Computed values

formula & symmetry & system & measured & functional & remark & result \\
\hline
tetragonal YC2 & I4/mmm & +5.4% shear strain between [100] and [001] & unstrained YC2 (I4/mmm): band gap = 0 eV (a metal, no gap) & vdW-DF & - & calculated E_gap 0.00 eV \\
β1-Ni₃Si & - & - & - & DFT (r2SCAN) & - & electronic DOS in a window of about ±0.2 eV centered on the Fermi energy 0.548 states/eV per atom; mean carrier speed at the Fermi energy 1.572 10⁵ m/s \\
orthorhombic CuAgGa₄As₂Te₄ & C222 & P = 4 GPa & - & hybrid DFT (HSE06) & - & calculated minimum vertical band gap 1.015 eV \\
orthorhombic RuPd₂Au₆ & Immm & - & - & DFT (PBEsol) & - & near-EF spin polarization -52.17 % \\
Mg2RuH6 & Fm-3m & - & - & DFT (PBEsol) & doubtful & hole conductivity effective mass (directional harmonic mean) 8.051 m₀ \\
cubic ZrTa₃C₄ & Pm3̄m & - & - & TM & - & enthalpy of formation -0.78 eV/atom \\
2H-BaNiO3 & P63/mmc & +2% biaxial strain in the (0001) plane & - & DFT (PBEsol) & doubtful & hole conductivity effective mass (directional harmonic mean) 2.282 m₀ \\
rhombohedral ZnGeSb₂ & R3m & - & - & PET-OMAD-S (machine-learned potential) & - & atomic volume 28.2 A^3/atom \\
triclinic C₁₄H₄Cl₆N₄ & P1̄ & - & - & DD-RSH-CAM & - & calculated E_gap 4.57 eV \\
hexagonal ZnO & P6₃mc & - & ZnO (phase not stated): electron mass = 0.24 m_e (single crystal, bare mass, magnetic field perpendicular to c, cyclotron resonance) & DFT (r2SCAN) & - & me* 0.18 m₀ \\
InTlH6 & Fm-3m & - & - & DFT (PBEsol) & - & elastic Debye temperature θD 291.7 K \\
orthorhombic PbTi₂SnO₆ & Amm2 & [100] axis strained uniaxially by -1% & - & DFT (r2SCAN) & doubtful & hole conductivity effective mass (directional harmonic mean) 0.610 m₀ \\
monoclinic Zr₂HfPdSi₄ & Pm & uniaxial [100] strain of +3.6%, laterally clamped & - & revTPSS & - & electronic DOS in a window of about ±0.2 eV centered on the Fermi energy 0.532 states/eV per atom \\
Y5ScIr3Pd3 & Imm2 & - & - & DFT (r2SCAN) & - & electronic DOS in a window of about ±0.4 eV centered on the Fermi energy 0.471 states/eV per atom \\
V2InO6 & C2/m & - & - & SevenNet-l3i5 (machine-learned potential) & - & atomic volume 11.9 A^3/atom \\
TiMn2Fe5 & I4/mmm & +1.5% biaxial strain in the (001) plane & - & DFT (r2SCAN) & doubtful & atomic volume 13.3 A^3/atom \\
cubic Li₂ZnTi₃O₈ & P2₁3 & +1.6% biaxial strain in (001), no Poisson relaxation & - & r2SCAN50 & - & calculated minimum vertical band gap 8.456 eV \\
inverse perovskite Ca₃SnO & - & +1.5% biaxial strain in (110), no Poisson relaxation & - & r2SCAN+rVV10 & doubtful: the gap is so narrow that the bands may be crossed or inverted & calculated minimum vertical band gap 0.118 eV \\
tetragonal CuPd₅Cd₂ & I4/mmm & - & - & DFT (r2SCAN) & - & calculated E_gap 0.00 eV \\
Ca2AlGaN2 & I-4m2 & - & - & DFT (r2SCAN) & doubtful & electronic DOS in a window of about ±0.4 eV centered on the Fermi energy 0.160 states/eV per atom \\
tetragonal Zr₄CoNi₃Ge₄ & I4̄2m & - & - & OFR2 & - & electronic DOS in a window of about ±0.4 eV centered on the Fermi energy 0.696 states/eV per atom \\
cubic SmCo₃B & Pm3̄m & lattice fixed to that of SmRh₃B & - & DFT (r2SCAN) & - & electronic DOS in a window of about ±0.2 eV centered on the Fermi energy 2.859 states/eV per atom; near-EF spin polarization 20.01 %; maximum local spin moment 4.977 μB \\
monoclinic Sc₃InGa₂Al₄As₁₀ & C2 & - & - & PET-MAD-S 1.6 (machine-learned potential) & - & enthalpy of formation -0.67 eV/atom \\
hexagonal NpP & P6̄m2 & - & NpP (NaCl type, Fm-3m): ordered moment = 2.3 μB (for Np, larger of two moments in 3+3- structure) & r2SCAN-L & - & electronic DOS in a window of about ±0.2 eV centered on the Fermi energy 1.802 states/eV per atom; mean carrier speed at the Fermi energy 1.310 10⁵ m/s; near-EF spin polarization 94.77 %; maximum local spin moment 3.795 μB; E − E_rocksalt 334.5 meV/atom \\